DFT results

formula & symmetry & system & functional & result & experimental value \\
\hline
monoclinic Pt$_3$PdGeSi$_3$ & Pm & biaxial ε$_∥$ = +1.6%, (001) plane & DFT-PBE & unit-cell edge length a 5.771 Å; b-axis length 3.697 Å; lattice parameter c 5.974 Å; ρ 11.06 g/cm3; mean nearest-neighbor separation 2.459 Å; shortest center-to-vertex distance in the Si coordination polyhedron 2.427 Å & - \\
monoclinic CaZrCd$_4$Sb$_4$ & P2/m & biaxial ε$_∥$ = -1%, (001) plane & DFT-PBEsol & unit-cell edge length a 6.929 Å; b-axis length 5.006 Å; lattice parameter c 7.542 Å; ρ 6.782 g/cm3; mean nearest-neighbor separation 2.917 Å; shortest center-to-vertex distance in the Cd coordination polyhedron 2.871 Å & - \\
PbZnSe2 & P-6m2 & - & r²SCAN+rVV10 & unit-cell edge length a 4.026 Å; lattice parameter c 17.50 Å; ρ 5.821 g/cm3; mean nearest-neighbor separation 2.580 Å & - \\
cubic CaHfO$_3$ & - & - & DFT-PBEsol & unit-cell edge length a 4.062 Å; ρ 6.604 g/cm3; mean nearest-neighbor separation 2.199 Å; shortest center-to-vertex distance in the O coordination polyhedron 2.031 Å; distance from oxygen to the furthest atom in its first coordination sphere 2.031 Å & - \\
FeCo3 & Cmmm & +1.5% uniaxial strain along [001] & DFT-PBEsol & unit-cell edge length a 4.963 Å; b-axis length 6.898 Å; lattice parameter c 2.518 Å; ρ 8.963 g/cm3; mean nearest-neighbor separation 2.469 Å; shortest center-to-vertex distance in the Fe coordination polyhedron 2.469 Å & - \\
4H hexagonal Ag & - & uniaxially strained by -0.75% along [1$\bar{1}$00] & DFT-PBEsol & unit-cell edge length a 2.858 Å; lattice parameter c 9.350 Å; ρ 10.78 g/cm3; mean nearest-neighbor separation 2.858 Å; shortest center-to-vertex distance in the Ag coordination polyhedron 2.858 Å; distance from silver to the furthest atom in its first coordination sphere 2.881 Å & unstrained Ag (P63/mmc): a = 2.886, c = 10 Å (diffraction); unstrained Ag (cubic close-packed, Fm-3m): density 10.5 g/cm³ \\
orthorhombic HfNb$_2$TiO$_8$ & Cmm2 & uniaxially strained by +3% along [001] & DFT-PBEsol & unit-cell edge length a 6.657 Å; b-axis length 6.670 Å; lattice parameter c 6.309 Å; ρ 6.404 g/cm3; mean nearest-neighbor separation 2.020 Å; shortest center-to-vertex distance in the Hf coordination polyhedron 2.063 Å & - \\
trigonal MgZn$_4$O$_5$ & P3m1 & - & DFT-PBEsol & unit-cell edge length a 3.247 Å; lattice parameter c 25.97 Å; ρ 5.123 g/cm3; mean nearest-neighbor separation 1.973 Å; shortest center-to-vertex distance in the Zn coordination polyhedron 1.974 Å; distance from zinc to the furthest atom in its first coordination sphere 1.985 Å & - \\
monoclinic VPt$_3$Se$_8$ & P2/m & - & PBE+D3(BJ) & unit-cell edge length a 5.082 Å; b-axis length 3.685 Å; lattice parameter c 12.84 Å; ρ 8.753 g/cm3; mean nearest-neighbor separation 2.517 Å; interaxial angle β in the conventional cell 90.34 degrees & - \\
CoPt3Ni2Si3 & P3m1 & - & DFT-PBE & unit-cell edge length a 3.456 Å; lattice parameter c 12.83 Å; ρ 10.58 g/cm3; mean nearest-neighbor separation 2.391 Å & - \\
trigonal Ge$_2$VSbTe$_5$ & P3m1 & biaxial ε$_∥$ = -1.6%, (0001) plane & rev-vdW-DF2 & unit-cell edge length a 4.093 Å; lattice parameter c 16.92 Å; ρ 6.466 g/cm3; mean nearest-neighbor separation 2.858 Å; shortest center-to-vertex distance in the Te coordination polyhedron 2.751 Å; distance from tellurium to the furthest atom in its first coordination sphere 3.079 Å & - \\
monoclinic Ga$_4$ScAlN$_6$ & Cm & uniaxially strained by -2.4% along [001] & DFT (r2SCAN) & unit-cell edge length a 11.86 Å; b-axis length 3.239 Å; lattice parameter c 7.449 Å; ρ 5.200 g/cm3; mean nearest-neighbor separation 1.930 Å; shortest center-to-vertex distance in the Al coordination polyhedron 1.872 Å & - \\
In2GaP3 & Cm & -0.5% biaxial strain in the (001) plane & DFT (LDA) & unit-cell edge length a 6.925 Å; b-axis length 12.00 Å; lattice parameter c 6.985 Å; ρ 4.755 g/cm3; mean nearest-neighbor separation 2.407 Å; shortest center-to-vertex distance in the Ga coordination polyhedron 2.345 Å & - \\
CuPt-ordered InGaSb2 & R3m & -1.2% biaxial strain in the (0001) plane & DFT-PBE & unit-cell edge length a 4.492 Å; lattice parameter c 22.44 Å; ρ 5.438 g/cm3; mean nearest-neighbor separation 2.729 Å; shortest center-to-vertex distance in the Sb coordination polyhedron 2.689 Å; distance from antimony to the furthest atom in its first coordination sphere 2.864 Å & - \\
tetragonal NaLiI$_6$O$_{16}$ & P$\bar{4}$ & - & DFT-PBE & unit-cell edge length a 8.091 Å; lattice parameter c 6.029 Å; ρ 4.406 g/cm3; mean nearest-neighbor separation 1.893 Å; shortest center-to-vertex distance in the Na coordination polyhedron 2.379 Å; distance from sodium to the furthest atom in its first coordination sphere 2.379 Å & - \\
tetragonal In$_5$Bi$_3$ & I4/mcm & uniaxially strained by -0.75% along [110] & DFT-PBE & unit-cell edge length a 8.401 Å; lattice parameter c 13.40 Å; ρ 8.438 g/cm3; mean nearest-neighbor separation 3.267 Å; shortest center-to-vertex distance in the In coordination polyhedron 3.197 Å; distance from indium to the furthest atom in its first coordination sphere 3.923 Å & unstrained In5Bi3 (I4/mcm): a = 8.544, c = 12.68 Å (X-ray powder diffraction) \\
tetragonal BaO$_2$ & - & uniaxially strained by +3% along [110] & DFT-PBEsol & unit-cell edge length a 3.849 Å; lattice parameter c 6.786 Å; ρ 5.598 g/cm3; mean nearest-neighbor separation 1.872 Å; shortest center-to-vertex distance in the Ba coordination polyhedron 2.652 Å; distance from barium to the furthest atom in its first coordination sphere 2.868 Å & unstrained BaO2 (I4/mmm): a = 3.811, c = 6.822 Å (diffraction); unstrained BaO2 (tetragonal, I4/mmm): density 5.43 g/cm³ \\
monoclinic Na$_3$IrMn$_2$O$_6$ & C2/m & - & PBE+U & unit-cell edge length a 5.499 Å; b-axis length 9.452 Å; lattice parameter c 5.677 Å; interaxial angle β in the conventional cell 109.2 degrees & - \\
orthorhombic NaCdSb & Pnma & biaxial ε$_∥$ = -1.2%, (100) plane & DFT (r2SCAN) & unit-cell edge length a 8.056 Å; b-axis length 4.687 Å; lattice parameter c 8.421 Å; ρ 5.372 g/cm3; mean nearest-neighbor separation 2.975 Å; shortest center-to-vertex distance in the Cd coordination polyhedron 2.866 Å & - \\
monoclinic KNaH$_2$S$_2$ & Pm & - & DFT-PBE & unit-cell edge length a 4.224 Å; b-axis length 4.938 Å; lattice parameter c 6.329 Å; ρ 1.638 g/cm3; mean nearest-neighbor separation 1.859 Å; interaxial angle β in the conventional cell 99.99 degrees & - \\
trigonal WMoS$_3$Se & P3m1 & - & PBE+D3(BJ) & unit-cell edge length a 3.183 Å; lattice parameter c 12.26 Å; ρ 7.023 g/cm3; mean nearest-neighbor separation 2.426 Å & - \\
tetragonal Zr$_4$CoP & P4/mcc & - & DFT-PBE & unit-cell edge length a 6.414 Å; lattice parameter c 5.416 Å & - \\
Sr2HfTiO6 & P4/mmm & - & DFT-PBEsol & unit-cell edge length a 5.654 Å; lattice parameter c 4.033 Å; ρ 6.410 g/cm3; mean nearest-neighbor separation 2.141 Å; shortest center-to-vertex distance in the Sr coordination polyhedron 2.827 Å; distance from strontium to the furthest atom in its first coordination sphere 2.840 Å & - \\
trigonal HfZrSSe$_3$ & P3m1 & biaxial ε$_∥$ = +0.75%, (0001) plane & PBE+D3(BJ) & unit-cell edge length a 3.728 Å; lattice parameter c 11.92 Å; ρ 6.234 g/cm3; mean nearest-neighbor separation 2.638 Å; shortest center-to-vertex distance in the Hf coordination polyhedron 2.669 Å; distance from hafnium to the furthest atom in its first coordination sphere 2.669 Å & - \\
HfZrNi2Si4 & Pm & -0.75% biaxial strain in the (001) plane & DFT-PBEsol & unit-cell edge length a 5.110 Å; b-axis length 3.815 Å; lattice parameter c 5.673 Å; ρ 7.499 g/cm3; mean nearest-neighbor separation 2.433 Å; shortest center-to-vertex distance in the Si coordination polyhedron 2.341 Å & - \\
monoclinic Pb$_2$SnSeTe$_2$ & Cm & biaxial ε$_∥$ = -0.75%, (100) plane & DFT (r2SCAN) & unit-cell edge length a 23.54 Å; b-axis length 4.460 Å; lattice parameter c 7.828 Å; ρ 7.420 g/cm3; mean nearest-neighbor separation 3.042 Å; shortest center-to-vertex distance in the Se coordination polyhedron 2.949 Å & - \\
tetragonal Ca$_2$Cr$_2$SiO$_7$ & P$\bar{4}$2$_1$m & - & PBE+U & unit-cell edge length a 7.685 Å; lattice parameter c 5.497 Å & - \\
trigonal Sn$_4$SiGe$_3$ & P3m1 & biaxial ε$_∥$ = +3%, (0001) plane & DFT-PBEsol & unit-cell edge length a 4.424 Å; lattice parameter c 13.85 Å; ρ 5.097 g/cm3; mean nearest-neighbor separation 2.647 Å; shortest center-to-vertex distance in the Sn coordination polyhedron 2.600 Å; distance from tin to the furthest atom in its first coordination sphere 2.686 Å & - \\
MnFePd3Ni3 & P4mm & - & DFT-PBEsol & unit-cell edge length a 3.725 Å; lattice parameter c 7.219 Å; ρ 10.05 g/cm3; mean nearest-neighbor separation 2.513 Å; shortest center-to-vertex distance in the Ni coordination polyhedron 2.427 Å; distance from nickel to the furthest atom in its first coordination sphere 2.634 Å & - \\
cubic SrTl & Pm$\bar{3}$m & - & DFT-PBEsol & unit-cell edge length a 4.024 Å; ρ 7.441 g/cm3; mean nearest-neighbor separation 3.485 Å; shortest center-to-vertex distance in the Tl coordination polyhedron 3.485 Å; distance from thallium to the furthest atom in its first coordination sphere 3.485 Å & a = 4.03 Å (cP2) \\
orthorhombic Na$_2$MgVF$_7$ & Imma & - & PBE+U & unit-cell edge length a 7.314 Å; b-axis length 10.43 Å; lattice parameter c 7.570 Å & a = 7.24, b = 10.3, c = 7.45 Å (powder, on the paper's own axes) \\
monoclinic LiCaHSiO$_4$ & P2$_1$ & - & DFT-PBEsol & unit-cell edge length a 5.303 Å; b-axis length 6.598 Å; lattice parameter c 5.335 Å; ρ 2.724 g/cm3; mean nearest-neighbor separation 1.584 Å; interaxial angle β in the conventional cell 113.8 degrees & - \\